Calculated properties

Crystal & Symmetry & System & experimental value & Functional & Result \\
\hline
4H hexagonal Ag & - & initial space group P63/mmc & - & DFT (PBEsol) & density of states within about 0.2 eV of the Fermi level 0.273 states/eV per atom; energy relative to the R-3m structure -1.59 meV/atom \\
Au$_2$In & P6$_3$/mmc & - & - & DFT (PBEsol) & density of states within about 0.2 eV of the Fermi level 0.283 states/eV per atom \\
PdCo$_2$ & P$\bar{3}$m1 & - & - & DFT (PBE) & density of states within about 0.2 eV of the Fermi level 0.879 states/eV per atom; mean Fermi velocity 3.707 10⁵ m/s; spin polarisation near the Fermi level -61.58 %; largest spin moment on one atom 1.851 μB \\
CuAl$_3$ & Pm$\bar{3}$m & - & - & DFT (PBEsol) & density of states within about 0.2 eV of the Fermi level 0.350 states/eV per atom; shear modulus (Hill average) 39.45 GPa; Young's modulus (Hill average) 104.6 GPa; energy relative to the C2/m structure 12.72 meV/atom; Poisson's ratio (Hill average) 0.326; longitudinal speed of sound in a polycrystal 6.133 km/s \\
PtNi3SiGe3 & Pm & - & - & DFT (PBEsol) & density of states within about 0.2 eV of the Fermi level 0.318 states/eV per atom \\
TaZrN$_2$ & P$\bar{6}$m2 & in the unit cell of HfZrN$_2$ & - & LAK & density of states within about 0.2 eV of the Fermi level 0.442 states/eV per atom \\
TiFePt3Ni3 & P-4m2 & on the lattice of CoFePt3Ni3 & - & DFT (PBEsol) & density of states within about 0.2 eV of the Fermi level 0.556 states/eV per atom; spin polarisation near the Fermi level -58.60 %; largest spin moment on one atom 3.142 μB \\
Pt$_4$TiSi$_3$ & Pm & - & - & DFT (PBEsol) & density of states within about 0.2 eV of the Fermi level 0.357 states/eV per atom \\
Zr$_2$S$_3$Te & P3m1 & +1.5% isotropic strain within the (0001) plane & - & PBE+D3(BJ) & density of states within about 0.2 eV of the Fermi level 0.472 states/eV per atom; energy relative to the unstrained cell 4.022 meV/atom; mean in-plane stress, positive in tension 1.842 GPa \\
TiTaSi$_2$ & Pmm2 & - & - & DFT (PBEsol) & density of states within about 0.2 eV of the Fermi level 0.556 states/eV per atom; mean Fermi velocity 4.926 10⁵ m/s \\
Cu2CrSnS4 & I-42m & - & - & DFT (PBE) & density of states within about 0.2 eV of the Fermi level 0.383 states/eV per atom; spin polarisation near the Fermi level 73.90 %; largest spin moment on one atom 2.284 μB \\
L10 NiFe & P4/mmm & +1.5% uniaxial strain along [001], other dimensions held & unstrained NiFe (alloy, Fm-3m): ordered moment = 2.6 μB (for Fe, neutron diffuse scattering) & DFT (PBE) & density of states within about 0.2 eV of the Fermi level 0.645 states/eV per atom; mean Fermi velocity 4.630 10⁵ m/s; spin polarisation near the Fermi level -46.67 %; largest spin moment on one atom 2.675 μB; energy relative to the unstrained cell 2.096 meV/atom; uniaxial stress, positive in tension 4.184 GPa \\